Simulation summary

[DFT-r2SCAN] LuMgKH₆ (P3m1, No. 156): effective mass of electrons = 0.50 m0
[Stillinger-Weber (force field)] Zn₄CdSSe₄ (R3m, No. 160), +1.5% [0001] uniaxial strain: mean atomic volume = 23.3 Å³ per atom
[DFT-r2SCAN] Ge₂Si (I4̄m2, No. 119): unit-cell parameter a = 3.952 angstrom, length of lattice vector c = 16.74 angstrom, density ρ = 4.405 g/cm3, mean nearest-neighbor separation = 2.412 angstrom, shortest bond length from Ge to its first coordination sphere = 2.404 angstrom, first-shell Ge bond distance (max.) = 2.443 angstrom
[LAK] Al₂YBiO₆ (I4̄2m, No. 121), P = 4 GPa (remark: doubtful): reciprocal of the direction-averaged inverse hole effective mass = 1.330 m0
[DFT-r2SCAN] ZnCd₂SeTe₂ (Imm2, No. 44): effective mass of electrons = 0.11 m0
[DFT-r2SCAN] HfSrSb₂Se₂ (P4mm, No. 99), in the unit cell of SrHfSb₂Te₂ (remark: without LO-TO splitting): highest optical phonon frequency at Γ = 170 1/cm
[DFT-PBEsol] tungsten dinitride (P6̄m2, No. 187), +1% [11̄00] uniaxial strain: static k value = 13.7
[DFT-PBEsol] Pt₅La (P6/mmm, No. 191), +1.6% [11̄00] uniaxial strain: mean atomic volume = 18.4 Å³ per atom; vs experiment: unstrained Pt5La (P6/mmm): volume 18.42 Å³/atom (diffraction)
[AM05] GeSi₃O₈ (C2, No. 5), -2.4% [010] uniaxial strain: E_strain = 1.181 meV per atom, longitudinal stress in uniaxial tension (+) or compression (−) = -1.071 GPa
[GFN1-xTB (tight binding)] Sn₅SiGe₆ (P3m1, No. 156), (112̄0) plane strained biaxially by -3%, remaining dimensions unchanged: E_strain = 23.34 meV per atom, mean biaxial stress (tension positive) = -4.873 GPa
[DFT-PBEsol] HfSi₂N₃ (I4/mmm, No. 139): density of states N(E) averaged over approximately EF ± 0.2 eV = 0.444 states/eV per atom
[PBEsol0] PbSn₂SeTe₂ (P3m1, No. 156): computed minimum direct band gap = 0.779 eV
[DFT-r2SCAN] PbMg2SeTe2 (Imm2), +2% uniaxial strain along [010]: mean atomic volume = 35.5 Å³ per atom
[DFT-r2SCAN] molybdenum(IV) telluride, freestanding sheet, uniaxially strained in-plane by +1.6%, normal to a shortest lattice vector: E_strain = 2.102 meV per atom, in-plane uniaxial stress (+ tensile, − compressive) = 1.260 N/m
[LDA+U] MnCuO₂ (P1̄, No. 2), P = 10 GPa: reciprocal of the direction-averaged inverse hole effective mass = 1.786 m0, largest single-site spin moment (m_max) = 3.658 μB; vs experiment: MnCuO2 (triclinic low-temperature crednerite (C-1 setting), P-1) at ambient pressure: ordered moment 3.03 μB (for Mn, 4 K, neutron powder diffraction)
[DFT-r2SCAN] zirconium(III) nitride (P6₃/mmc, No. 194), biaxial ε∥ = +3%, (0001) plane: density of states N(E) averaged over approximately EF ± 0.2 eV = 0.238 states/eV per atom